Simulation summary

[r2SCAN] Y2ZrO5 (C2/c, No. 15): mean atomic volume = 13.7 Å³/atom
[r2SCAN] TiMoB (Cmcm, No. 63): mean atomic volume = 12.2 Å³/atom
[HSE06] MgHg7O8 (P3m1): mean atomic volume = 16.8 Å³/atom
[r2SCAN+U] double perovskite NiMnIn2O6: mean atomic volume = 10.4 Å³/atom
[r2SCAN+rVV10] InGeO3 (P-31m, No. 162): mean atomic volume = 14.5 Å³/atom
[r2SCAN] Sr2CaO3 (Fddd, No. 70): mean atomic volume = 16.0 Å³/atom
[r2SCAN] MoSi2-type Zr2Pd (I4/mmm): mean atomic volume = 20.0 Å³/atom [experiment: volume 19.87 Å³/atom (diffraction)]
[r2SCAN] TiTa6Nb2 (P-3m1, No. 164): mean atomic volume = 17.9 Å³/atom
[r2SCAN] Li5BiO5 (C2/m, No. 12): mean atomic volume = 10.5 Å³/atom [experiment: Li5BiO5 (Cm): volume 10.52 Å³/atom (diffraction)]
[HSE06] Mg3In2S6 (R3, No. 146): mean atomic volume = 24.9 Å³/atom
[r2SCAN+rVV10] Ag2GaTe3 (Cc, No. 9): mean atomic volume = 30.2 Å³/atom
[r2SCAN+rVV10] K2SnO2 (P-1, No. 2): mean atomic volume = 21.2 Å³/atom
[r2SCAN] LiRuF6 (R-3): mean atomic volume = 12.3 Å³/atom
[r2SCAN] RaTi2O5 (C2, No. 5): mean atomic volume = 13.1 Å³/atom
[vdW-DF-cx] In2TeS (P3m1): mean atomic volume = 36.4 Å³/atom
[r2SCAN] Ba4LaO(BO3)3 (Cm, No. 8): mean atomic volume = 16.6 Å³/atom
[r2SCAN] SrTi(AsO4)2 (C2/m): mean atomic volume = 13.9 Å³/atom
[r2SCAN+rVV10] ScAlO3 perovskite (Pnma): mean atomic volume = 9.2 Å³/atom [experiment: volume 9.30 Å³/atom (283 K, diffraction)]
[r2SCAN] Ge4Te3S (P2/c, No. 13): mean atomic volume = 26.5 Å³/atom
[r2SCAN] LiGdTe2 (R-3m, No. 166): mean atomic volume = 29.5 Å³/atom
[r2SCAN+rVV10] AcVO4 (I41/amd, No. 141): mean atomic volume = 16.2 Å³/atom
[r2SCAN] wurtsalt ZnZrN2 (P3m1): mean atomic volume = 12.3 Å³/atom
[r2SCAN+rVV10] Bi3InS6 (R3m): mean atomic volume = 25.2 Å³/atom
[r2SCAN] Mo4Ni3 (P6/mmm, No. 191): mean atomic volume = 13.3 Å³/atom
[r2SCAN] Ca2ZnO3 (Cmc21, No. 36): mean atomic volume = 14.7 Å³/atom
[r2SCAN+U] W4MoO12 (P1, No. 1): mean atomic volume = 12.5 Å³/atom
[r2SCAN] CaAuSn (Imm2, No. 44): mean atomic volume = 24.0 Å³/atom [experiment: CaAuSn (Pnma): volume 23.54 Å³/atom (diffraction)]
[r2SCAN+U] CeVO4F (Pnma): mean atomic volume = 14.9 Å³/atom
[r2SCAN+rVV10] LaCuTeS (P21/c, No. 14): mean atomic volume = 23.3 Å³/atom [experiment: volume 23.46 Å³/atom (153 K, diffraction)]
[rev-vdW-DF2] La2SI2 (R-3m): mean atomic volume = 33.7 Å³/atom
[PBEsol] Na5Ca2 (R-3m, No. 166): mean atomic volume = 38.2 Å³/atom
[r2SCAN+rVV10] NaCuSe2 (Pnnm, No. 58): mean atomic volume = 22.0 Å³/atom